Calculated properties

rhombohedral Sn₄S₇Se (R3m), -2.4% equibiaxial strain in (101̄0), other strain components zero by PET-MAD-S 1.6 (machine-learned potential) → energy difference ΔE with respect to the unstrained lattice 10.42 meV/atom, average in-plane normal stress (+ tensile, − compressive) -3.064 GPa
orthorhombic PbCaO₂ (Pmma) by DFT (PBE) → heat of formation -1.91 eV/atom
tetragonal Ba₂ZrPbO₆ (I4/m) by SevenNet-l3i5 (machine-learned potential) (remark: doubtful: the cell is unstable against strain in DFT) → C11 213.9 GPa, C12 78.56 GPa, C13 92.61 GPa, C33 229.1 GPa, C44 -37.82 GPa
rhombohedral zinc metastannate (R3c) by hybrid DFT (HSE06) → calculated direct band gap 2.682 eV; vs observed: band gap = 3.4 eV
CdI2-type hafnium disulfide, sheared by +3.38% between the [11̄00] and [0001] axes by PBE+D3(BJ) → lowest optical phonon frequency at Γ (imaginary shown as negative) 150.5 cm^-1, mean electronic dielectric constant ε_∞ 9.043, directionally averaged long-wavelength refractive index 3.007; vs observed: unstrained HfS2 (CdI2 type, P-3m1): electronic permittivity = 5.3 (in the basal plane, 298 K, infrared reflectance); unstrained HfS2 (P-3m1): refractive index = 2.49
hexagonal GdCu₅, -1% isotropic strain within the (0001) plane by DFT (r2SCAN) → Fermi-level density of states 0.584 states/eV per atom, spin polarization P close to the Fermi level 14.40 %, average in-plane normal stress (+ tensile, − compressive) -1.847 GPa
tetragonal SnSi₃ (P4̄m2) by DFT (r2SCAN) (remark: without LO-TO splitting) → highest Γ-point phonon frequency 458 cm^-1
CoPd (P-6m2) by MEAM (force field) → atomic volume 13.2 Å³ per atom
MgCoO2 (R-3m) by PW91 → calculated bandgap energy 0.00 eV
monoclinic Ta₃NbN₄ (C2/c) by DFT (r2SCAN) → average DOS within approximately ±0.4 eV of the Fermi level 0.146 states/eV per atom, energy relative to the Imm2 ordering -1.070 meV/atom
Ba2CoCuO6 (P-3m1), -3% uniaxial strain along [0001] by CHGNet 0.3.0 (machine-learned potential) → atomic volume 13.8 Å³ per atom
Ga2TeSe (R3m) by MACE-MPA-0+D3(BJ) (machine-learned potential) → lowest optical phonon frequency at Γ (imaginary shown as negative) 51.16 cm^-1
rock-salt PbSe (Fm-3m), started as R3m by GFN1-xTB (tight binding) → atomic volume 26.0 Å³ per atom; vs observed: volume = 28.71 Å³/atom (diffraction)
trigonal In₂Ga₂SSe₃ (P3m1), +2% equibiaxial strain in (0001), other strain components zero by PBEsol+D3(BJ) → calculated direct band gap 0.285 eV
orthorhombic CdInAlO₄ (Imma), +4.5% isotropic strain within the (001) plane by DFT (PBE) → unit-cell parameter a 6.355 Å, unit-cell parameter b 6.712 Å, lattice constant c 8.488 Å, theoretical density 5.838 g/cm3, mean nearest-neighbour (NN) spacing 2.029 Å, shortest O–X distance (X in the first shell) 1.903 Å
orthorhombic AuInH₄ (Cmmm), at a pressure of 4.5 GPa by PBE+D3(BJ) → atomic volume 10.4 Å³ per atom
CuAl2-type CrSb2 (I4/mcm), spins ferromagnetic by DFT (PBE) → average DOS within approximately ±0.4 eV of the Fermi level 0.688 states/eV per atom, spin polarization P close to the Fermi level 23.07 %, maximum atom-resolved spin moment 2.230 μB; vs observed: CrSb2 (marcasite/loellingite type, Pnnm): ordered moment = 1.94 μB (for Cr, 4 K, neutron diffraction)
B20 manganese monogermanide by DFT (PBEsol) → atomic volume 12.8 Å³ per atom
ReO3-type tungsten trioxide by DFT (r2SCAN) (remark: doubtful) → average electron effective mass 0.26 m0; vs observed: WO3 (P21/c): electron mass = 0.9 m_e (298 K, approximate value)
hexagonal HfMo₂N₃ (P6₃/mmc), +2% isotropic strain within the (112̄0) plane by PET-OMat-S (machine-learned potential) → energy difference ΔE with respect to the unstrained lattice 16.46 meV/atom, average in-plane normal stress (+ tensile, − compressive) 12.10 GPa
orthorhombic hafnium silicate (Cmmm) by DFT (PBE) → unit-cell parameter a 6.388 Å, unit-cell parameter b 6.580 Å, lattice constant c 2.974 Å, theoretical density 7.188 g/cm3, mean nearest-neighbour (NN) spacing 1.863 Å; vs observed: HfSiO4 (hafnon, zircon type, I41/amd): density = 6.976 g/cm³ (from X-ray cell)
wurtzite aluminum nitride, +0.5% isotropic strain within the (0001) plane by DFT (PBE) → calculated direct band gap 4.083 eV; vs observed: unstrained AlN (2H, P63mc): band gap = 6.2 eV (300 K)
hexagonal indium arsenide (P6₃/mmc) by PET-OMat-S (machine-learned potential) (remark: without LO-TO splitting) → highest Γ-point phonon frequency 132 cm^-1; vs observed: InAs (F-43m): highest zone-centre phonon = 216.3 cm⁻¹ (Raman line scan)
Na2ZnHfO4 (C2/m) by DFT (LDA) → average electron effective mass 0.37 m0
orthorhombic TaTiSi₄ (Amm2), at the lattice parameters of ZrTiSi₄ by DFT (PBE) → average DOS within approximately ±0.2 eV of the Fermi level 0.507 states/eV per atom
rhombohedral Sb₂Se₂Te (R3̄m), +2% isotropic strain within the (0001) plane by HSE06@PBE → calculated bandgap energy 0.42 eV
cubic Lu₃ZrTe₄ (Pm3̄m) by DFT (r2SCAN) → average DOS within approximately ±0.2 eV of the Fermi level 0.782 states/eV per atom
orthorhombic Al₃PAs₂ (Imm2) by HSE06@PBE → calculated bandgap energy 2.14 eV
hexagonal molybdenum mononitride (P6₃/mmc), under uniaxial strain of -1.5% in the [0001] direction by DFT (PBE) → average DOS within approximately ±0.2 eV of the Fermi level 0.399 states/eV per atom, energy difference ΔE with respect to the unstrained lattice 4.664 meV/atom, stress along the uniaxial loading direction (positive for tension) -9.741 GPa
monoclinic ZrSnO₄ (Pc) by HSE06@PBE → calculated direct band gap 4.553 eV
GeSiO4 (Ima2), at 3 GPa by DFT (r2SCAN) → average electron effective mass 0.52 m0
trigonal WZrSeTe₃ (P3m1), under uniaxial strain of -0.75% in the [11̄00] direction by rev-vdW-DF2 → calculated bandgap energy 0.00 eV